Calculated properties

HSEsol predicts that Cd₂Hg₂ZnSe₅ (cadmium mercury zinc selenide) (space group R3m, rhombohedral) has an average electron effective mass of 0.05 m_0.
hybrid DFT (HSE06) gives CoPt intermetallic (space group Pmma, orthorhombic) (remark: not the ground state) a mean atomic volume of 14.2 Å^3/atom. Measurements on CoPt (P4/mmm) find a volume of 13.34 Å³/atom (diffraction).
vdW-DF3-opt1 gives GaAl2PAs2 (space group I-4m2) (+1% uniaxial strain along [001]) an E(ε) − E(0) of 0.535 meV per atom and a tension-positive uniaxial stress of 0.790 GPa.
r2SCAN+D3(BJ) predicts that Se₂Te (space group C2, monoclinic) has a wavenumber of the lowest-lying optical phonon at the Brillouin zone centre (negative if imaginary) of 103.0 cm^-1.
rVV10 gives C₃GeHf₃Sn (space group Pmm2, orthorhombic) (remark: without LO-TO splitting) an ω_max(Γ) of 652 cm^-1.
hybrid DFT (HSE06) gives ScPb (space group Cmcm) a calculated energy band gap of 0.00 eV.
WC predicts that CdInN₄PZn (space group Pc, monoclinic) has an average electron effective mass of 0.22 m_0.
DFT-PBEsol predicts that SrCaSi (strontium calcium silicide) (space group F4̄3m, cubic) has a c44 of 15.05 GPa, a νH of 0.256, a longitudinal wave speed cL in a polycrystal of 4.828 km/s, a speed of sound (shear waves, polycrystal) of 2.765 km/s and a Debye temperature (elastic) of 285.9 K.
MACE-MPA-0 (machine-learned potential) predicts that Pt2Si (space group I4/mmm) (+5.4% shear strain between [110] and [001]) (remark: doubtful) has an E(ε) − E(0) of 7.353 meV per atom and a shear stress of 2.778 GPa.
DFT (r2SCAN) gives HfSnO₄ (hafnium tin oxide) (space group Pmmm, orthorhombic) a mean atomic volume of 12.3 Å^3/atom.
hybrid DFT (HSE06) gives ClF₃H₂Na₂ (space group Pm, monoclinic) (+1.5% biaxial strain in the (001) plane) a lattice parameter a of 4.999 Å, a lattice parameter b of 3.701 Å, a c lattice constant of 6.624 Å, a mass density of 1.903 g/cc, an average nearest-neighbour interatomic distance of 1.467 Å and a minimum first-shell coordination distance d_min of Na of 2.251 Å.
DFT-PBEsol predicts that AsGa₃PSb (space group P3m1, trigonal) has a mean atomic volume of 23.7 Å^3/atom.
r2SCAN+rVV10 predicts that Ca₂MnI₆ (calcium manganese iodide) (space group P3̄1m, trigonal) (remark: doubtful) has a hole eff. mass (directional harmonic avg.) of 1.083 m_0.
PBEsol on HSE06 bands + SOC gives AlAs₃BGa (space group P3m1, trigonal) (-3% biaxial strain in the (0001) plane) an electron mobility (directional average, 300 K) of 298.1 cm²/(V s), an average electron mobility in the strained plane at 300 K of 221.3 cm²/(V s), an out-of-plane electron mobility at 300 K under in-plane strain of 451.8 cm²/(V s), a μp at 300 K (isotropic average) of 1002 cm²/(V s), an average hole mobility in the strained plane at 300 K of 1350 cm²/(V s) and a 300 K hole mobility in the direction normal to the strained plane of 307.0 cm²/(V s).
DFT (r2SCAN) predicts that Ti₆Nb₂MoNi₃ intermetallic (space group Cmmm, orthorhombic) has an average DOS within approximately ±0.4 eV of the Fermi level of 1.028 states/eV per atom, a maximum phonon frequency at Γ (simulation cell) of 281.2 cm^-1 and a mixing enthalpy with respect to P4/mmm Ti₂NbNi and P4/mmm Ti₂MoNi of 10.44 meV per atom.
hybrid DFT (HSE06) predicts that Ag₂BaS₃SeSi (space group P1, triclinic) (remark: doubtful) has a wavenumber of the lowest-lying optical phonon at the Brillouin zone centre (negative if imaginary) of 21.71 cm^-1.
DD-RSH-CAM gives GeLi₂MoN₄ (space group I4̄, tetragonal) (-1% biaxial strain in the (001) plane) a calculated Eg (direct) of 3.528 eV.
DFT (LDA) predicts that Cd₃PbS₂Se₂ (space group C2, monoclinic) (+3% shear strain between [001] and [010]) has a calculated Eg (direct) of 1.749 eV.
DFT (LDA) gives ZnCd₂Se₃ (zinc cadmium selenide) (space group P3m1, trigonal) (-1% uniaxial strain along [0001]) a mean atomic volume of 25.5 Å^3/atom.
PET-OMat-S (machine-learned potential) gives Sr₄CaTe₅ (strontium calcium telluride) (space group I4/mmm, tetragonal) a G_VRH of 20.47 GPa, a polycrystalline Young's modulus (Hill) of 50.73 GPa, a c11 of 57.98 GPa, a c12 of 27.75 GPa, a c13 of 11.31 GPa and a c33 of 75.15 GPa.
rev-vdW-DF2 predicts that CuHfO₃ (copper hafnium oxide) (space group R3c, rhombohedral) has a net magnetic moment μ of 0.20 Bohr magnetons per atom.
HSEsol gives ZnNb₂B₆ (zinc niobium boride) (space group P6/mmm, hexagonal) a calculated energy band gap of 0.00 eV.
PET-OMAD-S (machine-learned potential) gives ZrMo₅ intermetallic (space group Cmmm, orthorhombic) a G_VRH of 75.84 GPa, a polycrystalline Young's modulus (Hill) of 203.8 GPa, a νH of 0.344, a longitudinal wave speed cL in a polycrystal of 5.687 km/s, a speed of sound (shear waves, polycrystal) of 2.776 km/s and a Debye temperature (elastic) of 368.0 K.
DFT (r2SCAN) gives LiAgGa2Se4 (space group I-4) (remark: without LO-TO splitting) an ω_max(Γ) of 326 cm^-1.
DFT (LDA) gives magnesium cyanamide (space group R3̄m, rhombohedral) (+0.5% uniaxial strain along [0001]) an E(ε) − E(0) of 0.263 meV per atom and a tension-positive uniaxial stress of 1.887 GPa.
DFT (r2SCAN) predicts that MgHgZnSe₃ (magnesium mercury zinc selenide) (space group P3m1, trigonal) (-2% biaxial strain in the (11-20) plane) has an E(ε) − E(0) of 5.521 meV per atom and an average in-plane stress (σxx + σyy)/2 (tensile > 0) of -1.683 GPa.
DFT (r2SCAN) gives InAlAsSb (space group Pmm2) (+2.4% uniaxial strain along [010], other dimensions held) a calculated Eg (direct) of 0.391 eV.
HSE06+D3(BJ) gives HfSnTiSe6 (space group Cm) a mean atomic volume of 23.7 Å^3/atom.
DFT-PBEsol predicts that CaCuGa₂Ge (calcium copper gallium germanide) (space group I4mm, tetragonal) has a formation energy per atom of -0.43 eV per atom.
hybrid DFT (HSE06) predicts that Cu₂Ga₂SSeTe₂ (space group C2, monoclinic) has a formation energy per atom of -0.52 eV per atom.
DFT-PBEsol gives Li4SrAs2 (space group R-3m) a static dielectric constant ε0 of 16.8.
PET-OMat-S (machine-learned potential) gives Pd₂Au₂Zn intermetallic (space group I4/mmm, tetragonal) a G_VRH of 35.87 GPa, a polycrystalline Young's modulus (Hill) of 99.22 GPa, a c11 of 175.0 GPa, a c12 of 112.2 GPa, a c13 of 133.2 GPa and a c33 of 166.1 GPa.